First-principles data

[r²SCAN+rVV10] Cu2HgSiSe3S (Pmn2_1, No. 31): weighted surface energy of the Wulff shape = 0.43 J/m2, fraction of the Wulff shape covered by the predominant {hkl} family = 36 %, degree of flatness of the equilibrium particle shape = 1.48, formation energy at a particle size of 5 nm = -0.299 eV/atom
[r2SCAN] CrSn15O32 (Fmmm), (011) surface (remark: may be polar): surface formation energy = 1.43 J/m2
[r2SCAN] ScReAl (Cmcm), (112) surface: workfunction = 3.55 eV
[DD-r²SCANH] PrGaO3 (Pnma, No. 62) (remark: 4f levels left out): calculated band gap = 6.52 eV
[r2SCAN] Tm5Si3C (P6_3/mcm, No. 193): E_form = -0.76 eV/atom
[r2SCAN] In5As3S3 (110) (Pmm2, No. 25): surface formation energy = 0.58 J/m2
[HSE06] NdTm3S6 (P2_1/m, No. 11) (remark: 4f levels left out): calculated band gap = 1.39 eV
[the study of doping limits (r²SCAN+rVV10, against HSE06's band edges)] SrBiS2F (P4/nmm, No. 129): n-type doping limit below the conduction band minimum = -0.54 eV, p-type Fermi level limit above Ev = 0.17 eV, max(n-type doping limit below CBM, p-type doping limit above VBM) = 0.17 eV
[HSE06] Nd2O3 (Ia-3, No. 206) (remark: 4f levels left out): calculated Eg (direct) = 5.17 eV, calculated band-gap energy (incl. SOC) = 5.10 eV; vs lab value: Nd2O3 (C-form, Ia-3): optical gap 4.0 eV (film, 298 K, UV absorption edge); Nd2O3 (Ia-3): optical gap 4.8 eV (give or take 0.1, at an unstated temperature, by spectroscopic ellipsometry, on an epitaxial film)
[r2SCAN] V5Sb4 (I4/m, No. 87): magnetic moment = 0.64 Bohr magnetons per atom
[r²SCAN+rVV10] rucklidgeite (PbBi2Te4) (R-3m): modulus of elasticity in shear = 21 GPa, Young's modulus of elasticity = 53 GPa
[r²SCAN+rVV10] VNi6Al (Fm-3m, No. 225): density = 8.30 g cm⁻³, energy relative to competing phases = 32 meV per atom, cohesive energy = 5.07 eV/atom, DOS at EF = 0.37 per eV per atom
[HSE06+D3] CdSn7(SCN)8F8 (Cm, No. 8): E_form = -0.56 eV/atom
[r2SCAN] Tb2Au2Zn15 (R-3m): volume = 15.9 Å^3/atom
[r2SCAN] Sr2Rh2Cu (001) (Immm, No. 71): surface formation energy = 0.66 J/m2
[HSE06] ordered PbZr0.5Ti0.5O3 (I4mm, No. 107): calculated Eg (direct) = 3.87 eV